A sheet of SrBi₂Te₄ was studied in HSE06@PBE, where its computed E_gap equals 1.75 eV.
Within PBE+SOC, Rh (rhodium) (at p = 15 GPa) is found to have a computed E_gap of 0.00 eV. Experiment gives Rh (Fm-3m) at ambient pressure a band gap of 0 eV (a metal, no gap).
Within DFT (r2SCAN), NbWCo₄ [P6̄m2] (shear strain of +1.2% between the [0001] and [11̄00] directions) is found to have a computed E_gap of 0.00 eV.
ordered GaAs₀.₅Sb₀.₅ [P3m1] was studied in HSE06+D3(BJ), where its computed E_gap equals 0.00 eV. In the lab, GaAs0.5Sb0.5 (alloy, F-43m) shows a band gap of 0.81 eV.
Within DFT (PBE), Ti₄C₃ [R3m] is found to have a computed E_gap of 0.00 eV.
Mn₂HgTe₃ [I4̄m2] (opposite spins on successive (100) layers) was studied in HSEsol, where its computed E_gap equals 1.45 eV.
wurtzite MgTe [P63mc] (-1.2% biaxial strain in the (0001) plane) was studied in PBE0@PBE, where its computed E_gap equals 3.98 eV. When unstrained MgTe (β, wurtzite, P63mc) is measured, the band gap is 3.49 eV (direct).
Co₂NiSi₆ [I4/mmm] ((110) biaxial strain, ε_∥ = +1.6%, ε_⊥ = 0) was studied in DFT (PBE), where its computed E_gap equals 0.00 eV.
Within SCAN, ordered Sn₀.₂₅Ge₀.₁₂₅Si₀.₆₂₅ [Cmm2] is found to have a computed E_gap of 0.38 eV.
Within vdW-DF-cx, CuInCr4S8 [F-43m] is found to have a computed E_gap of 0.00 eV.
Be₃MgS₂Te₂ [R3m] was studied in vdW-DF-cx, where its computed E_gap equals 1.89 eV.
In2GaP3 [P3m1] was studied in HSE06@PBE, where its computed E_gap equals 1.32 eV.
Within hybrid DFT (HSE06), a sheet of Bi₂InSbTe₆ (biaxial strain ε_∥ = +0.5%) (remark: doubtful: the step to a band edge, which was taken from another method's bands, may not hold here) is found to have a computed E_gap of 1.06 eV.
Au₅Ag [P2/m] (+1.2% (001) biaxial strain) was studied in DFT (PBEsol), where its computed E_gap equals 0.00 eV.
Within hybrid DFT (HSE06), ZrSi₅Ge₆ [Cm] is found to have a computed E_gap of 0.21 eV.
Within PBE0@PBE, K₂SbNbO₆ [Pmm2] is found to have a computed E_gap of 3.06 eV.